HSE06 hybrid DFT gives Co1 Ni1 Ru2 Si4 Sr4 (#39) a theoretical energy band gap of 0.00 eV. DFT-LDA gives Bi2 Pb7 (#162) (under biaxial strain of -2.4% in the (0001) plane, other dimensions fixed) a theoretical energy band gap of 0.00 eV. MN12-SX gives spinel cadmium gallium oxide (P = 4 GPa) a theoretical energy band gap of 3.56 eV. In experiments on CdGa2O4 (Fd-3m) at ambient pressure, the band gap is 3.5 eV (powder, diffuse reflectance). rMGGAC predicts that Li2 Se2 Si1 Te2 Zn1 (#5) has a theoretical energy band gap of 2.37 eV. PBEsol+SOC gives Br2 Cl4 K2 Mn1 (#139) (+2.4% uniaxial deformation along [001]) a theoretical energy band gap of 0.66 eV. HSE06 hybrid DFT predicts that LaB4C4 (P-6m2) (+2.4% biaxial strain in the (0001) plane) has a theoretical energy band gap of 0.00 eV. DFT (PBEsol) predicts that Au8 Ni1 (#139) has a theoretical energy band gap of 0.00 eV. DFT (PBEsol) predicts that Ge3 Ni2 Rh1 Sc3 (#38) (under +6.75% shear between [001] and [010]) has a theoretical energy band gap of 0.00 eV. DD-PBE0 predicts that C<sub>8</sub>H<sub>18</sub>N<sub>4</sub>O<sub>6</sub> (#14) has a theoretical energy band gap of 7.54 eV. DFT (PBEsol) predicts that As2 Ba1 Na4 (#166) (under biaxial strain of +3% in the (10-10) plane, other dimensions fixed) has a theoretical energy band gap of 0.37 eV. r2SCAN meta-GGA gives C1 Cr4 Cu2 N1 (#25) (-0.75% uniaxial deformation along [001]) (remark: doubtful) a theoretical energy band gap of 0.00 eV. DFT (PBEsol) predicts that NbMoGa6 (P4/mmm) (on the lattice of NbMoAl6) has a theoretical energy band gap of 0.00 eV. DFT (PBEsol) predicts that Pb4AgAuO6 (Cmcm) (at 20 GPa) has a theoretical energy band gap of 0.16 eV. HISS+SOC predicts that C<sub>26</sub>H<sub>10</sub>N<sub>4</sub>Te<sub>4</sub> (#2) has a theoretical energy band gap of 0.49 eV. SCAN gives Au1 Ba1 (#62) a theoretical energy band gap of 0.00 eV. HSE06 hybrid DFT predicts that Os2 S1 Sb2 Te1 (#2) has a theoretical energy band gap of 1.27 eV.